r2SCAN gives AlO5ScZr (Amm2) (at 6 GPa) an average volume per atom of 12.0 Å^3/atom.
As measured, Ni (Fm-3m) has a C11 of 248.1 GPa (fcc, 298 K), a C12 of 150 GPa (fcc, single crystal), a C44 of 118 GPa (fcc, single crystal, 298 K), a Poisson's ratio of 0.3 (fcc), a longitudinal speed of sound of 6.04 km/s (polycrystal, 295 K) and a transverse speed of sound of 2.988 km/s (polycrystal, ultrasonic). PBE gives fcc Ni an elastic tensor component C11 of 270.0 GPa, an elastic tensor component C12 of 153.5 GPa, an elastic tensor component C44 of 127.7 GPa, a Poisson's ratio νH in the Hill approximation of 0.291, a longitudinal wave speed cL in a polycrystal of 5.991 km/s and a transverse wave speed cT in a polycrystalline solid of 3.251 km/s.
r2SCANh gives CeO6Th2 (Immm) (-0.8% uniaxial strain along [001]) a calculated band-gap energy of 3.08 eV.
PBE predicts that HfO6Pb2Ru (P4/mmm) (at 6 GPa) has a calculated band-gap energy of 0.00 eV.
PBEsol predicts that AuCoIn3 (P3m1) has a density of states N(E) averaged over approximately EF ± 0.2 eV of 0.319 states/eV per atom.
MACE-MPA-0 (machine-learned potential) gives MgO2Pt (R-3m) an average volume per atom of 11.8 Å^3/atom.
PBE predicts that alpha-MnTe (-1% biaxial strain in the (0001) plane) has a relative change in the (0001) interplanar spacing of 0.848 %.
LDA predicts that CuSbTe2 (Pmn2_1) has a density of states N(E) averaged over approximately EF ± 0.2 eV of 0.550 states/eV per atom.